Q: What does HSE06 hybrid DFT give for Sr2NiAu (space group P63/mmc)?
A: The theoretical energy band gap is 0.00 eV.

Task: estimate the TM result for tetragonal Ru2AgNiAl4 (space group P4mm).
Answer: average DOS within approximately ±0.2 eV of the Fermi level 0.491 states/eV per atom

Q: What does r2SCAN meta-GGA give for Ti3AlN (space group Pm-3m) (+3.6% uniaxial strain along [001]) (remark: doubtful)?
A: The strain-induced change in total energy is -0.449 meV atom⁻¹.

Task: estimate the SOGGA11 result for trigonal Sr3MgFe2O9 (space group P-3m1) (-4.5% isotropic strain within the (0001) plane).
Answer: magnetic moment 0.00 μB/atom

Q: What does DFT-LDA give for CdCoF5 (space group Immm) (spins alternating (110) planes) (remark: doubtful: it includes the strain energy of another functional's geometry)?
A: The relative energy (reference: run with ferromagnetic initial moments) is -92.25 meV per Co atom.

Q: What does HISS give for rhombohedral Be2Zn5S7 (space group R3m) (remark: doubtful)?
A: The average electron effective mass is 0.29 m0.

Task: estimate the AM05 result for NiAuSn6 (space group R-3).
Answer: average DOS within approximately ±0.2 eV of the Fermi level 0.438 states/eV per atom

Q: What does r2SCAN meta-GGA give for triclinic Sc2InAl2N5 (space group P-1)?
A: The D_calc is 5.172 g cm⁻³, the mean NN distance is 2.092 Å, the lattice parameter along the a axis is 5.323 Å, the lattice parameter b is 5.415 Å, the lattice constant c is 8.134 Å and the mean bond length between the Al site and its 6 nearest neighbours is 2.128 Å.

Task: estimate the DFT (PBEsol) result for tetragonal Na2Sc2As2O (space group I4/mmm).
Answer: average volume per atom 19.6 Å³/atom

Task: estimate the r2SCAN+D3(BJ)-ATM result for SrCaV2O7 (space group C2) (remark: doubtful).
Answer: average electron effective mass 2.57 m0

Task: estimate the HSE06 hybrid DFT result for Hf4Pd2AgAu5 (space group I4mm) (I4mm order with 40% unlike pairs).
Answer: theoretical energy band gap 0.00 eV

Task: estimate the SevenNet-l3i5 (machine-learned potential) result for monoclinic Ru2CuAl6 (space group C2/m) (under uniaxial strain of -1.2% in the [100] direction) (remark: doubtful: it relaxed to a cell whose proportions differ from the given one's by over 8%).
Answer: average volume per atom 14.0 Å³/atom

Q: What does HSE06 hybrid DFT give for monoclinic Ca2Si3O8 (space group C2/m)?
A: The mean bond length between the Si site and its 6 nearest neighbours is 1.806 Å.

Q: What does MACE-MPA-0 (machine-learned potential) give for orthorhombic La3ScAl5Ga6 (space group F222)?
A: The ΔEf is -0.53 eV/atom.

In the lab, TaO2 (P42/mnm) shows a band gap of 0.3 eV (film, spectroscopic ellipsometry).
Task: estimate the DFT-LDA result for rutile-type tantalum dioxide (-1.2% isotropic strain within the (110) plane).
Answer: theoretical energy band gap 0.00 eV

Q: What does WC give for rhombohedral Cu2NbVO6 (space group R3) (under uniaxial strain of -4.5% in the [0001] direction)?
A: The average electron effective mass is 2.26 m0.

Task: estimate the SCAN result for tetragonal Al5PSb4 (space group I-4) (under an applied pressure of 1.5 GPa).
Answer: reciprocal of the direction-averaged inverse hole effective mass 0.259 m0

Task: estimate the DFT (PBEsol) result for monoclinic Cs6RbKAu4P4 (space group Cm).
Answer: ΔEf -0.46 eV/atom

Q: What does SevenNet-0 (machine-learned potential) give for tetragonal CaBi4O6Br2 (space group I4/mmm) (remark: doubtful: it includes the strain energy of another functional's geometry)?
A: The ΔEf is -1.48 eV/atom.

Q: What does vdW-DF-cx give for tetragonal Mo2NiCo (space group P4/mmm) (lattice parameters set to Mo2RhCo values) (remark: doubtful)?
A: The mean Fermi velocity ⟨vF⟩ is 3.106 10⁵ m/s.

Q: What does HSE06 hybrid DFT give for Mg2PN3 (space group Cmc21) (+1.5% uniaxial strain along [001], other dimensions held)?
A: The theoretical min. direct gap is 5.818 eV, the median of the energy distribution of optical transitions is 10.88 eV, the strain-induced change in total energy is 1.493 meV atom⁻¹ and the σ (uniaxial, tension positive) is 3.194 GPa.

Task: estimate the r2SCAN meta-GGA result for orthorhombic Hf4MnRu (space group Pmmn).
Answer: average volume per atom 18.2 Å³/atom

Q: What does WC give for monoclinic Cs2Cu2HfSe4 (space group C2) (remark: doubtful: it includes the strain energy of another functional's geometry)?
A: The ΔEf is -0.90 eV/atom.

Task: estimate the r2SCAN meta-GGA result for trigonal PbMg7S6Se2 (space group P3m1).
Answer: theoretical energy band gap 1.82 eV

Task: estimate the rSCAN result for cubic Ag3AsSe4 (space group P-43m).
Answer: ΔEf -0.07 eV/atom

Q: What does EAM (force field) give for trigonal PtCo2Pd (space group P3m1) (remark: without LO-TO splitting)?
A: The top zone-centre optical mode is 290 1/cm.

Q: What does r2SCAN meta-GGA give for orthorhombic Ga2Al2B3N7 (space group Imm2)?
A: The reciprocal of the direction-averaged inverse hole effective mass is 0.829 m0.

Q: What does r2SCAN+SOC give for rhombohedral TaMoSi2 (space group R-3m)?
A: The average DOS within approximately ±0.2 eV of the Fermi level is 0.820 states/eV per atom and the mean Fermi velocity ⟨vF⟩ is 3.880 10⁵ m/s.

Task: estimate the rev-vdW-DF2 result for trigonal ZrW2PtS8 (space group P3m1).
Answer: ΔEf -0.81 eV/atom

Task: estimate the SevenNet-l3i5 (machine-learned potential) result for RbKLiP (space group P21/m).
Answer: ΔEf -0.35 eV/atom

Task: estimate the r2SCAN+D4 result for hexagonal Rb2NaBi (space group P6_3/mmc).
Answer: ΔEf -0.49 eV/atom

Task: estimate the DFT (PBEsol) result for WFe3Si2 (space group P4/mmm) (at 6 GPa).
Answer: average volume per atom 10.9 Å³/atom